DFT results

When a (10-10)-oriented CoPt2Ni3 surface [P-3m1] (film thickness 9.1 Å) is calculated with HSE06 hybrid DFT, the work function Φ is 4.73 eV.
We ran vdW-DF2 on a neutral Mg antisite on the In site (6-fold site) in MgCdIn4O8 [R3m] (supercell size: 28 atoms) (remark: doubtful: a missing or small moment may come from starting with too little spin, or none) and found that its total spin magnetic moment of the cell is 0.000 Bohr magnetons and its largest local magnetic moment (spin contribution) is 0.000 Bohr magnetons.
We ran HSE06 hybrid DFT on a (110)-oriented ordered Ta0.2Nb0.8Mn surface [P4/mmm] (film thickness 8.6 Å) and found that its near-Fermi-level density of states (DOS, window half-width ≈ 0.2 eV) is 0.583 states/eV per atom, its spin polarization near the Fermi level is -18.87 % and its largest local magnetic moment (spin contribution) is 3.618 Bohr magnetons.
When a (0001)-oriented Cu2Ni3Ge2 surface [R-3m] (film thickness 12.3 Å) is calculated with HSE12s (remark: doubtful: it includes the strain energy of another functional's geometry), the specific surface energy is 1.02 J/m2.
When a (11-20)-oriented PtCu2 surface [P-3m1] (film thickness 8.0 Å) is calculated with GGA-PBEsol, the specific surface energy is 2.11 J/m2.
We ran GGA-PBEsol on Ru on the W site in WC-type tungsten mononitride (1 of 18 replaced) and found that its near-Fermi-level density of states (DOS, window half-width ≈ 0.4 eV) is 0.445 states/eV per atom.
We ran OFR2 on a neutral Ta-on-Pt antisite (site 2 of 3) in TaRh6Pt5 [Cmmm] (36-atom cell, from the pure elements) (remark: doubtful: it includes the strain energy of another functional's geometry) and found that its formation enthalpy is -1.18 eV.
We ran r2SCAN+D3(BJ)-ATM on a neutral La vacancy in a sheet of LaTlI (24-atom cell) (remark: doubtful) and found that its work function Φ is 4.18 eV.
When SnPb2Si3C4Ge2 [P1] is calculated with WC, the near-Fermi-level density of states (DOS, window half-width ≈ 0.4 eV) is 0.265 states/eV per atom.
We ran HSE06 hybrid DFT on K2MnCl6 [Fm-3m] and found that its cell volume per atom is 26.5 Å³/atom. In experiments on it, the volume is 24.92 Å³/atom (diffraction).
When a (010)-oriented Ni3Cu surface [C2/m] (film thickness 3.7 Å) is calculated with HISS, the theoretical E_gap is 0.00 eV.
We ran GGA-PBEsol on VRuCoGa [P4mm] and found that its elastic stiffness constant C12 is 223.9 GPa, its elastic stiffness constant C13 is 154.4 GPa, its elastic stiffness constant C33 is 281.7 GPa, its elastic stiffness constant C44 is 102.9 GPa, its largest local magnetic moment (spin contribution) is 0.646 Bohr magnetons and its Poisson's ratio (Voigt–Reuss–Hill average) is 0.331.
When a (110)-oriented Ba2SrZn surface [P4mm] (film thickness 5.7 Å) is calculated with GGA-PBEsol, the specific surface energy is 0.40 J/m2.
We ran HSE06 hybrid DFT on Cr substituting for Sc in delafossite ScCuO2 [R-3m] (1 in 7) and found that its theoretical largest Eg near the Fermi energy is 3.571 eV, its theoretical HOMO-LUMO gap is 3.571 eV, its total spin magnetic moment of the cell is 3 Bohr magnetons and its largest local magnetic moment (spin contribution) is 2.652 Bohr magnetons. As measured, undoped ScCuO2 (3-layer polytype, R-3m) has an optical gap of 3.88 eV (powder, UV-vis absorption spectra).
When Ga on the Ge site (site 2 of 2) in Ge2ZrTiO6 [R3m] (1 of 6 replaced) is calculated with WC (remark: doubtful: it includes the strain energy of another functional's geometry), the substitution energy E_sub is 0.68 eV.
We ran GGA-PBEsol on Os substituting for Fe (next to 4 Hf and 4 Zr) in Hf3ZrFe4 [P4/mmm] (1 in 16) and found that its near-Fermi-level density of states (DOS, window half-width ≈ 0.4 eV) is 0.606 states/eV per atom.